Computed values

Formula, Space group, System, observed, Method, Remark, Largest spin moment on one atom [μB]
ScFeO3, R-3, using the GaFeO3 cell parameters, "unstrained ScFeO3 (R3c): ordered moment = 3.71 μB (for Fe, roughly, at 5 K)", DFT (PBEsol), -, 3.904
V2TlO5, Pmn21, -, -, DFT (r2SCAN), -, 0.890
MnGeO4, Cmmm, -, -, hybrid DFT (HSE06), not the ground state, 2.950
Cd4MnS5, R3m, under biaxial strain of -1% in the (0001) plane, -, LDA+U, -, 4.459
CaNi2B2O7, R-3c, -, -, PBE+U, -, 2.060
Cr2OTeI2, Pmm2, -, -, hybrid DFT (HSE06), -, 3.461
CsNaCoO2, Cccm, -, -, DFT (r2SCAN), -, 2.510
Ba2CoSi2O7, P-421m, +4.5% shear strain between [110] and [001], -, DFT (PBE), -, 2.697
LiVF3, R-3, -, -, WC, -, 2.242
Pb3VMnO8, R3m, -, -, SCAN, -, 1.639
Na2CoGeO4, Pmn21, ferromagnetic configuration, "Na2CoGeO4 (phase not stated): ordered moment = 3 μB (for Co, 1.2 K)", DFT (PBEsol), -, 2.421
NiTlSbO4, R-3, -, -, PBE+U, -, 1.790
NbMoO5, Amm2, under biaxial strain of -0.75% in the (001) plane, -, DFT (PBEsol), doubtful, 0.221
CuCoMn3O6, R-3c, -, -, DFT (r2SCAN), -, 4.400
SrNiGe2O6, C2/c, -, -, DFT (r2SCAN), -, 1.710
MoVTe4, P-6m2, -, -, DFT (r2SCAN), -, 1.164